r2SCAN+D4 run on Ru2VSi [Fm-3m] finished: m_spin(V) = 0.93 μ_B
RPBE run on monoclinic hexavanadium tridecaoxide [C2/m] (remark: it relaxed far from the starting structure) finished: m_spin(V) = 0.81 μ_B, m_spin(O) = 0.13 μ_B
RPBE run on NaVSi2O6 [C2/c] finished: m_spin(V) = 1.49 μ_B
r2SCAN0 run on corundum-type vanadium(III) oxide [R-3c] finished: m_spin(V) = 1.50 μ_B; vs measured: ordered moment 1.2 μB (for V)
PBE0 run on alpha-VIr [Cmmm] finished: m_spin(V) = 0.80 μ_B
PBEsol run on cubic vanadium [Im-3m] finished: m_spin(V) = 0.00 μ_B
PBEsol run on rock-salt VN [Fm-3m] finished: m_spin(V) = 0.00 μ_B
SCAN run on VMoO5 [P4/n] finished: m_spin(V) = 0.62 μ_B; vs measured: ordered moment 0.41 μB (for V, 2 K, neutron powder diffraction)
r2SCAN+rVV10 run on A15 V3Si [Pm-3n] finished: m_spin(V) = 0.18 μ_B
r2SCANh run on Magnéli phase V5O9 finished: m_spin(V) = 1.45 μ_B
BEEF-vdW run on VCl3 [R-3] finished: m_spin(V) = 1.82 μ_B
vdW-DF2 run on orthorhombic vanadium(III) oxide chloride [Pmmn] finished: m_spin(V) = 1.46 μ_B; vs measured: ordered moment 1.3 μB (for V, 2 K, neutron powder diffraction)
revPBE+D3 run on rock-salt vanadium monoxide finished: m_spin(V) = 1.67 μ_B
PBE run on hexagonal VCo3 [P6_3/mmc] finished: m_spin(V) = 0.00 μ_B, m_spin(Co) = 0.00 μ_B
PBE run on KV4O10 [Cmcm] finished: m_spin(V) = 0.18 μ_B
PBE0 run on cubic GaV4Se8 finished: m_spin(V) = 1.79 μ_B